1. Heusler GaRu₂V: LDA D(E) averaged from about 0.2 eV below to about 0.2 eV above E_F 0.219 states/eV per atom, mean Fermi velocity ⟨v_F⟩ 4.156 10⁵ m/s
2. tetragonal yttrium dicarbide, [110] axis strained uniaxially by +2%: LDA+SOC D(E) averaged from about 0.2 eV below to about 0.2 eV above E_F 0.265 states/eV per atom, mean Fermi velocity ⟨v_F⟩ 9.045 10⁵ m/s
3. TiRh2 in Cmmm, +1% biaxial strain in the (001) plane: LDA (VWN) D(E) averaged from about 0.2 eV below to about 0.2 eV above E_F 0.712 states/eV per atom
4. V3Nb3Pt2 in Pmm2, on the lattice of Ta3Nb3Pt2: HSE06 D(E) averaged from about 0.2 eV below to about 0.2 eV above E_F 0.427 states/eV per atom, near-E_F spin polarization 7.78 %, maximum spin magnetic moment on a single atom 1.802 Bohr magnetons
5. CuNiAs in #129, constrained to the NiZnAs lattice: r2SCAN D(E) averaged from about 0.2 eV below to about 0.2 eV above E_F 0.701 states/eV per atom, directionally averaged bare plasma frequency 5.475 eV, ħω_p,ab 5.705 eV, Drude plasma frequency for light polarized along c 4.984 eV, mean ρ_0 × λ over crystal directions 8.491 10⁻¹⁶ Ω m², in-plane ρ_0 × λ (⊥ c) 8.168 10⁻¹⁶ Ω m²
6. InCuZr in #194: HISS D(E) averaged from about 0.2 eV below to about 0.2 eV above E_F 0.227 states/eV per atom
7. GaAlMn₂LaC in #99: MS-PBEl D(E) averaged from about 0.2 eV below to about 0.2 eV above E_F 0.475 states/eV per atom, near-E_F spin polarization -11.69 %, maximum spin magnetic moment on a single atom 1.322 Bohr magnetons
8. Sn₂Ir₂Cd in #164, (0001) biaxial strain, ε = +1%: PBEsol+SOC D(E) averaged from about 0.2 eV below to about 0.2 eV above E_F 0.492 states/eV per atom
9. Ga₅N₄Sb in #119: optB88-vdW (remark: doubtful) D(E) averaged from about 0.2 eV below to about 0.2 eV above E_F 0.199 states/eV per atom
10. scandium disilicide in #63: HSE12s+SOC D(E) averaged from about 0.2 eV below to about 0.2 eV above E_F 0.302 states/eV per atom
11. AlMo₃ in #71: HSE06 D(E) averaged from about 0.2 eV below to about 0.2 eV above E_F 0.583 states/eV per atom, mean Fermi velocity ⟨v_F⟩ 4.584 10⁵ m/s
12. RbCO₃ in #167, constrained to the CsCO₃ lattice: HISS (remark: doubtful: the average over energy may be far from the value at the Fermi level itself, and can even change the other way) D(E) averaged from about 0.2 eV below to about 0.2 eV above E_F 1.114 states/eV per atom
13. ZnFe₂MnN in #123, (110) biaxial strain, ε = +1%: r²SCAN+rVV10 D(E) averaged from about 0.2 eV below to about 0.2 eV above E_F 0.455 states/eV per atom, near-E_F spin polarization -66.19 %, maximum spin magnetic moment on a single atom 3.237 Bohr magnetons, ΔE vs. the undeformed cell 2.168 meV per atom, mean in-plane stress σ_∥ (positive = tensile) 3.046 GPa
14. AlZnRh₂ in #225, [001] axis strained uniaxially by -1%: r2SCAN D(E) averaged from about 0.2 eV below to about 0.2 eV above E_F 0.264 states/eV per atom, mean Fermi velocity ⟨v_F⟩ 8.199 10⁵ m/s, ΔE vs. the undeformed cell 0.979 meV per atom, uniaxial stress (tension positive) -2.421 GPa
15. Nb4Co in I4/m: HSE06 D(E) averaged from about 0.2 eV below to about 0.2 eV above E_F 0.539 states/eV per atom, G_Hill 50.94 GPa, VRH-averaged elastic modulus E 140.5 GPa, elastic tensor component C11 279.4 GPa, elastic tensor component C12 162.5 GPa, elastic tensor component C13 137.8 GPa
16. RuDyAsO in #129, constrained to the LaRuAsO lattice: r2SCAN D(E) averaged from about 0.2 eV below to about 0.2 eV above E_F 1.491 states/eV per atom, near-E_F spin polarization -75.68 %, maximum spin magnetic moment on a single atom 4.651 Bohr magnetons [experiment: unstrained RuDyAsO (Pmmn): ordered moment 7.6 μB (polycrystal, for Dy, 1.5 K, neutron powder diffraction)]
17. NiAgP in #129, constrained to the MgNiP lattice: optB86b-vdW D(E) averaged from about 0.2 eV below to about 0.2 eV above E_F 0.706 states/eV per atom
18. ScHf4Ti in Amm2, +2.4% biaxial strain in the (100) plane: WC D(E) averaged from about 0.2 eV below to about 0.2 eV above E_F 0.782 states/eV per atom
19. Ag₂Pt₃Sr in #191: MS2 D(E) averaged from about 0.2 eV below to about 0.2 eV above E_F 0.362 states/eV per atom
20. AuCa₂Sr in #99: LDA D(E) averaged from about 0.2 eV below to about 0.2 eV above E_F 0.861 states/eV per atom, mean Fermi velocity ⟨v_F⟩ 3.584 10⁵ m/s
21. W₅Mo₄ in #164, under +4.5% shear between [1-100] and [0001]: PBEsol D(E) averaged from about 0.2 eV below to about 0.2 eV above E_F 0.526 states/eV per atom, τ_shear 7.140 GPa
22. CoRhTa in #194, (0001) biaxial strain, ε = +3%: HSE06 D(E) averaged from about 0.2 eV below to about 0.2 eV above E_F 0.721 states/eV per atom, ΔE vs. the undeformed cell 41.69 meV per atom, mean in-plane stress σ_∥ (positive = tensile) 15.48 GPa
23. VTaN₂ in #51: r2SCAN D(E) averaged from about 0.2 eV below to about 0.2 eV above E_F 0.355 states/eV per atom
24. RhRu₄MoNb₂ in #123: r2SCAN D(E) averaged from about 0.2 eV below to about 0.2 eV above E_F 1.022 states/eV per atom